crystal; symmetry; case; method; volume per atom [Å³/atom]; measured
L12 AlPt3; -; biaxially strained by -1.6% in the (001) plane; DFT-r2SCAN; 14.5; -
Ag4Na4SSeTe2; I4mm; biaxially strained by +3.6% in the (001) plane; PET-OMat-S+D3(BJ) (machine-learned potential); 23.1; -
AlCu; Pmmn; biaxially strained by +2.4% in the (010) plane; DFT-r2SCAN; 13.4; unstrained AlCu (C2/m): volume = 14.03 Å³/atom (diffraction)
ordered Ga0.2Al0.8P; Imm2; P = 1 GPa; DFT-PBEsol; 20.2; -
Cs2InScBrCl5; I4mm; -; DFT-PBE; 35.6; -
dibismuth triselenide; Pnma; P = 3 GPa; DFT (LDA); 25.0; Bi2Se3 (Pnma) at ambient pressure: volume = 28.11 Å³/atom (diffraction)
2H-CuInO2; P63/mmc; -2.4% biaxial strain in the (0001) plane; r²SCAN+rVV10; 13.1; unstrained CuInO2 (R-3m): volume = 13.60 Å³/atom (diffraction)
ClCu2N; P3m1; -; AM05; 14.2; -